Computed values

(100)-oriented Ca2O4Pt surface in No. 55, 5.7 Å thin film | PBEsol | calculated smallest direct gap 0.500 eV
F3Li2Rb in No. 139 | r2SCAN | calculated smallest direct gap 8.520 eV
Cr2O11Ta2 in No. 166 | TM | calculated smallest direct gap 1.966 eV
(110)-oriented AuS4V2 surface in No. 44, 12.3 Å thin film | HSE12s | calculated smallest direct gap 0.839 eV
CaO4Sb in No. 2 | HSEsol | calculated smallest direct gap 4.424 eV
TiS2I2 in P-1, sheet, 1 layer | HSE06+D3 | calculated smallest direct gap 1.871 eV
PbTe in P63/mmc, (11-20) surface, 13.5 Å film | r2SCAN | calculated smallest direct gap 1.038 eV [experiment: bulk PbTe (rocksalt, Fm-3m): smallest direct gap 0.32 eV (300 K, direct)]
(110)-oriented BaPdS2 surface in No. 63, 5.7 Å thin film | PBEsol | calculated smallest direct gap 0.784 eV
SnGe5 in P21/m, (001) surface, 10.1 Å film, hydrogen-capped | HISS | calculated smallest direct gap 0.864 eV
PbS5Sr4 in No. 87 | HSE06 | calculated smallest direct gap 3.155 eV
(001)-oriented ordered Mg0.5Zn0.5Te surface in No. 62, 11.5 Å thin film | PBEsol | calculated smallest direct gap 1.772 eV
(10-10)-oriented Cd3SSe2 surface in No. 186, 3.7 Å thin film | HSEsol | calculated smallest direct gap 2.608 eV
Bi3InSb2Te9 in No. 8, free-standing 2D crystal, 2-layer | rVV10 | calculated smallest direct gap 0.481 eV
CsTeSe3 in P21/c, (001) surface, 13.1 Å film | HSE06 | calculated smallest direct gap 1.550 eV
In2SeS in Pmn21, (100) surface, 10.1 Å film | HSE06 | calculated smallest direct gap 1.959 eV
Hf3S4Se6Ti2 in No. 8 | HSE06+D3(BJ) | calculated smallest direct gap 0.880 eV
(11-20)-oriented BaNiO3 surface in No. 186, 5.6 Å thin film | HSE06 | calculated smallest direct gap 3.095 eV
(010)-oriented K2S4SrZn2 surface in No. 12, 4.0 Å thin film | HSE06 | calculated smallest direct gap 3.431 eV
HfS8Ti2Zr in No. 12, free-standing 2D crystal, 2-layer | rVV10 | calculated smallest direct gap 0.468 eV
GaSe2 in No. 2 | HSE06+D3 | calculated smallest direct gap 1.369 eV
(001)-oriented scheelite-type LuO4P surface, 13.7 Å thin film | HSE06 | calculated smallest direct gap 6.729 eV [experiment: bulk LuO4P (I41/amd): band gap 8.27 eV (approximate)]
PSi in No. 166, free-standing 2D crystal, 1L nanosheet | GLLB-SC | calculated smallest direct gap 3.574 eV [experiment: bulk PSi (Cmc21): band gap 1.71 eV]
(100)-oriented S2SnSr surface in No. 31, 8.3 Å thin film | HISS | calculated smallest direct gap 2.211 eV
(11-20)-oriented CSScY surface in No. 186, 7.1 Å thin film | r2SCAN | calculated smallest direct gap 1.288 eV